GeSi7 (Pm, no. 6) | PET-MAD-S 1.6 (machine-learned potential) | volume per atom 20.5 Å³/atom
zinc tin aluminum oxide ZnSnAl4O8 (C2/m, no. 12) | DFT (PBEsol) | volume per atom 10.6 Å³/atom
In3As2Sb (Pm, no. 6) | MACE-MPA-0+D3(BJ) (machine-learned potential) | volume per atom 30.6 Å³/atom
Ba2TiSnO6 (P4/mmm), +1.5% biaxial strain in the (001) plane | PET-OMat-S (machine-learned potential) | volume per atom 14.2 Å³/atom
barium strontium molybdenum oxide Ba3SrMo4O16 (P1, no. 1), -0.75% (010) biaxial strain | PET-OMAD-S (machine-learned potential) | volume per atom 15.8 Å³/atom
β-Sn3N4 (P63/m) | PET-OMat-S (machine-learned potential) | volume per atom 17.1 Å³/atom
delafossite ScCuO2 (R-3m), at 1.5 GPa | DFT (PBEsol) | volume per atom 12.5 Å³/atom [observed: ScCuO2 (R-3m) at ambient pressure: volume 12.75 Å³/atom (diffraction)]
molybdenum palladium germanide MoPdGe (P-62m, no. 189) | DFT (PBE) | volume per atom 15.5 Å³/atom
lanthanum neodymium hydride LaNdH6 (R-3m, no. 166), -0.75% (0001) biaxial strain | DFT-LDA | volume per atom 9.5 Å³/atom
AlIn intermetallic (R-3m, no. 166) | DFT (PBE) | volume per atom 22.3 Å³/atom
Pb5S4Te (I4/m, no. 87) | rVV10 | volume per atom 29.2 Å³/atom
iron zinc silicide Fe6ZnSi (P2/m, no. 10), +1.6% [100] uniaxial strain | DFT (PBE) | volume per atom 11.9 Å³/atom
Zn4InGaO7 (P63/mmc), -1.2% biaxial strain in the (0001) plane | PET-OMat-S (machine-learned potential) | volume per atom 12.2 Å³/atom
yttrium indium nitride Y2InN3 (P-3m1, no. 164) | MACE-MPA-0 (machine-learned potential) | volume per atom 14.2 Å³/atom
bismuth scandate (BiScO3) (Pnma, no. 62) | DFT (PBEsol) | volume per atom 12.9 Å³/atom [observed: BiScO3 (C2): volume 13.73 Å³/atom (diffraction)]
NaCl-type tin monosulfide, +1% (001) biaxial strain | DFT (PBEsol) | volume per atom 24.0 Å³/atom [observed: unstrained SnS (Fm-3m): volume 24.39 Å³/atom (diffraction)]
CdZn (P-6m2) | DFT-LDA | volume per atom 17.4 Å³/atom
MgCd2PAs (P3m1, no. 156) | DFT (PBEsol) | volume per atom 20.9 Å³/atom
calcium orthostannate (Ca2SnO4) (Pbam, no. 55), -0.5% [001] uniaxial strain | r2SCAN meta-GGA | volume per atom 13.0 Å³/atom [observed: unstrained Ca2SnO4 (Pbam): volume 13.02 Å³/atom (diffraction)]
TiCu intermetallic (R-3m, no. 166) | DFT (PBEsol) | volume per atom 13.8 Å³/atom [observed: TiCu (P4/mmm): volume 14.08 Å³/atom (diffraction)]
SnAu (P63/mmc) | r²SCAN+SOC | volume per atom 27.1 Å³/atom
tetragonal sodium niobate (P4/mbm, no. 127) | PET-OMAD-S+D3(BJ) (machine-learned potential) | volume per atom 11.6 Å³/atom [observed: NaNbO3 (Pbcm): volume 11.88 Å³/atom (diffraction)]
gold indium oxide AuInO2 (P4mm, no. 99) | rev-vdW-DF2 | volume per atom 14.1 Å³/atom
B32 LiCd | r2SCAN meta-GGA | volume per atom 18.6 Å³/atom